| crystal | space group | case | method | remark | result | measured |
|---|---|---|---|---|---|---|
| MoSi4C5 | P3m1, #156 | N_C (site 5 of 5), 5% N doping | r2SCAN meta-GGA | - | lattice constant a 3.083 Å; lattice constant c 13.13 Å; mean distance from the doped site to its 4 nearest neighbours 1.992 Å; change in volume per atom -0.575 % | - |
| Sr2SbF | P4/mmm, #123 | - | DFT (PBEsol) | - | lattice constant a 5.117 Å; lattice constant c 4.358 Å | - |
| magnesium telluride | I4/mmm, #139 | Sb_Mg, 6.25% Sb doping, +1.5% biaxial strain in the (001) plane | DFT (PBEsol) | - | lattice constant a 4.239 Å; lattice constant c 5.895 Å; mean distance from the doped site to its 6 nearest neighbours 3.019 Å; change in volume per atom 0.565 % | - |
| Cd2SnGeO6 | R3 | - | r2SCAN meta-GGA | - | lattice constant a 5.405 Å; lattice constant c 13.38 Å | - |
| Al6As2PSb3 | P31m, #157 | Zn_Al (next to 1 As and 3 Sb), 1 in every 18 substituted | DFT (PBEsol) | - | lattice constant a 7.143 Å; lattice constant c 6.886 Å; mean distance from the doped site to its 4 nearest neighbours 2.535 Å; change in volume per atom -0.682 % | - |
| 4H-silicon carbide | - | P_C (site 2 of 2), 1 in every 16 substituted | DFT (PBE) | - | lattice constant a 3.132 Å; lattice constant c 10.26 Å; mean distance from the doped site to its 4 nearest neighbours 2.180 Å; change in volume per atom 3.819 % | - |
| MgInAlO4 | R3m, #160 | - | DFT (PBE) | - | lattice constant a 3.316 Å; lattice constant c 25.40 Å | - |
| YPtGa3 | I-4m2 | - | DFT (PBEsol) | - | lattice constant a 4.047 Å; lattice constant c 10.84 Å; density 9.224 g/cm³; mean distance to the nearest neighbour 2.588 Å; shortest distance between two atoms 2.391 Å | - |
| ordered In0.75Al0.25P | P-42m, #111 | Cd_Al, biaxial ε_∥ = -2.4% on (001), doping level 1/4 | DFT (PBEsol) | - | lattice constant a 5.655 Å; lattice constant c 5.947 Å; mean distance from the doped site to its 4 nearest neighbours 2.511 Å; change in volume per atom 0.876 % | - |
| Co | - | (111) film, about 10 Å thick | DFT (PBE) | doubtful | lattice constant a 2.443 Å | - |
| NaLi2H3 | P-3m1, #164 | Mg_Na, 1 in every 9 substituted | DFT (PBEsol) | - | lattice constant a 3.043 Å; lattice constant c 7.403 Å; mean distance from the doped site to its 6 nearest neighbours 2.016 Å; change in volume per atom -0.016 % | - |
| RuHf2NbO8 | Cmm2, #35 | La_Hf (site 2 of 2), 1 in every 4 substituted | DFT (PBE) | - | lattice constant a 6.800 Å; lattice constant b 6.911 Å; lattice constant c 6.461 Å; mean distance from the doped site to its 6 nearest neighbours 2.351 Å; change in volume per atom 4.463 % | - |
| Si2CGe | P3m1, #156 | Sb_Ge, 1 in every 9 substituted | r2SCAN meta-GGA | - | lattice constant a 3.474 Å; lattice constant c 5.928 Å; mean distance from the doped site to its 4 nearest neighbours 2.459 Å; change in volume per atom 1.875 % | - |
| TiGe3Si2N8 | Pm, #6 | C_N (site 2 of 8), 1 in every 24 substituted | DFT (PBEsol) | - | lattice constant a 7.950 Å; lattice constant b 3.031 Å; lattice constant c 7.989 Å; mean distance from the doped site to its 3 nearest neighbours 1.902 Å; change in volume per atom 0.862 % | - |
| HfSnO4 | P2/c, #13 | - | DFT (PBE) | - | lattice constant a 5.691 Å; lattice constant b 5.689 Å; lattice constant c 6.025 Å; density 7.007 g/cm³; mean distance to the nearest neighbour 2.069 Å; β of the conventional cell 118.6 ° | - |
| In3Ga2AlAs6 | P3m1, #156 | Ge_As (site 6 of 6), 1 in every 18 substituted | DFT (PBEsol) | - | lattice constant a 4.162 Å; lattice constant c 20.37 Å; mean distance from the doped site to its 4 nearest neighbours 2.505 Å; change in volume per atom -0.171 % | - |
| Ga3Sb2P | Imm2, #44 | Te_P, 20% Te doping | r2SCAN meta-GGA | - | lattice constant a 4.288 Å; lattice constant b 12.57 Å; lattice constant c 5.894 Å; mean distance from the doped site to its 4 nearest neighbours 2.725 Å; change in volume per atom 3.181 % | - |
| stishovite (SiO2) | P42/mnm | Ge substituting for Si, 1 in 8 | DFT-LDA | - | lattice constant a 4.191 Å; lattice constant c 2.698 Å; mean distance from the doped site to its 6 nearest neighbours 1.849 Å; change in volume per atom 2.340 % | - |
| Li2LuIn | Fm-3m | - | DFT (PBE) | - | lattice constant a 6.773 Å | - |
| ZnAl | R-3m | Pb substituting for Al, 1 in 16 | DFT (PBE) | - | lattice constant a 2.962 Å; lattice constant c 13.12 Å; mean distance from the doped site to its 12 nearest neighbours 3.042 Å; change in volume per atom 4.546 % | - |
| Ga5SbP6 | P1 | - | DFT (PBEsol) | - | lattice constant a 3.859 Å; lattice constant b 6.700 Å; lattice constant c 10.14 Å; density 4.349 g/cm³; mean distance to the nearest neighbour 2.368 Å; mean distance from Sb to its 4 nearest neighbours 2.631 Å | - |
| stannite Cu2HgSiTe4 | - | B_Si, 1 in every 4 substituted | DFT (PBEsol) | - | lattice constant a 6.055 Å; mean distance from the doped site to its 4 nearest neighbours 2.306 Å; change in volume per atom -2.366 % | - |
| trigonal iron thiogallate | - | - | rev-vdW-DF2 | - | lattice constant a 3.624 Å; lattice constant c 12.22 Å; density 3.865 g/cm³; mean distance to the nearest neighbour 2.287 Å; mean spacing of the layers 12.22 Å | a = 3.654, c = 12.056 Å (diffraction) |
| In3P2As | P3m1 | - | DFT (PBEsol) | - | lattice constant a 4.203 Å; lattice constant c 10.30 Å | - |
| TiW2CN2 | P-6m2, #187 | Mn_W, 1 in every 8 substituted | DFT (PBEsol) | doubtful | lattice constant a 2.850 Å; lattice constant c 8.308 Å; mean distance from the doped site to its 6 nearest neighbours 2.126 Å; change in volume per atom -1.823 % | - |
| MoAl5 | P6_322, #182 | - | DFT (PBE) | - | lattice constant a 4.915 Å; lattice constant c 8.890 Å; density 4.122 g/cm³; mean distance to the nearest neighbour 2.758 Å; shortest distance between two atoms 2.754 Å | a = 4.912, c = 8.86 Å (diffraction); MoAl5 (phase not stated): density = 3.981 g/cm³ (X-ray) |
| Pt2SSe2Te | Pm | As substituting for Te, 25% As | PBE+D3(BJ) | - | lattice constant a 4.879 Å; lattice constant b 3.774 Å; lattice constant c 6.539 Å; mean distance from the doped site to its 3 nearest neighbours 2.537 Å; change in volume per atom -1.994 % | - |
| W3MoSi8 | Cmmm | - | r2SCAN meta-GGA | - | lattice constant a 4.541 Å; lattice constant b 7.807 Å; lattice constant c 9.084 Å | - |
| ordered Ge0.1875Si0.8125 | P1, #1 | - | r2SCAN meta-GGA | - | lattice constant a 7.752 Å; lattice constant b 7.753 Å; lattice constant c 12.83 Å | - |
| CdHgZnTe3 | P3m1, #156 | - | DFT (PBEsol) | - | lattice constant a 4.489 Å; lattice constant c 11.01 Å; density 6.582 g/cm³; mean distance to the nearest neighbour 2.715 Å; shortest distance between two atoms 2.621 Å | - |
| HfZr2CN2 | P3m1, #156 | - | DFT (PBEsol) | - | lattice constant a 3.236 Å; lattice constant c 7.918 Å | - |
| 1T-chromium ditelluride | - | - | rev-vdW-DF2 | - | lattice constant a 3.791 Å; lattice constant c 6.068 Å; density 6.753 g/cm³; mean distance to the nearest neighbour 2.684 Å; mean spacing of the layers 6.068 Å | a = 3.788, c = 6.103 Å (powder X-ray diffraction) |